r2SCAN meta-GGA gives monoclinic In3AlN4 in No. 12 a volume of 11.6 Å³ per atom.
PET-MAD-S 1.6 (machine-learned potential) predicts that rhombohedral NaLiAs2F12 in No. 166 has a volume of 14.6 Å³ per atom.
DFT-LDA predicts that sphalerite (ZnS) ((001)-plane biaxial strain: -1%) has a volume of 18.5 Å³ per atom. Measurements on unstrained ZnS (F-43m) find a volume of 19.84 Å³/atom (diffraction).
SevenNet-l3i5 (machine-learned potential) gives rhombohedral ScGaAl2O6 in No. 146 (R3-ordered, unlike-pair fraction 75%) a volume of 9.8 Å³ per atom.
rigid-ion Morse (force field) predicts that orthorhombic BaCaTi2O6 in No. 44 (remark: doubtful) has a volume of 12.2 Å³ per atom.
GGA-PBE predicts that Hf4NbN5 in I4/mmm has a volume of 11.5 Å³ per atom.
PBE+D3(BJ) predicts that Al2Pb in I4/mmm has a volume of 21.5 Å³ per atom.
WC predicts that rhombohedral ZrSi3O8 in No. 160 (at p = 1.5 GPa) has a volume of 19.9 Å³ per atom.
GGA-PBE gives tetragonal CsGeBrCl2 in No. 123 a volume of 32.0 Å³ per atom.
GGA-PBEsol gives monoclinic MgCd3Te4 in No. 6 a volume of 34.0 Å³ per atom.
GGA-PBEsol gives RbLaSn2O6 in P4/mmm (+0.75% biaxial strain in the (100) plane) a volume of 13.7 Å³ per atom.
GGA-PBEsol predicts that simple cubic Bi has a volume of 33.5 Å³ per atom. In the lab, Bi (R-3m) shows a volume of 35.38 Å³/atom (diffraction).
DFT-LDA predicts that hexagonal MgS in No. 186 ((0001)-plane biaxial strain: -1%) has a volume of 22.2 Å³ per atom. Experiment gives unstrained MgS (Fm-3m) a volume of 17.61 Å³/atom (diffraction).
GFN1-xTB (tight binding) predicts that Bi2Te in P4/nmm (at 0.5 GPa) has a volume of 26.7 Å³ per atom.
GGA-PBE gives orthorhombic FeTe2 (+2% uniaxial strain parallel to [010]) a volume of 21.7 Å³ per atom. Measurements on unstrained FeTe2 (Pnnm) find a volume of 21.44 Å³/atom (diffraction).
GFN1-xTB (tight binding) predicts that face-centered cubic Nb has a volume of 19.1 Å³ per atom. In the lab, Nb (Im-3m) shows a volume of 18.07 Å³/atom (diffraction).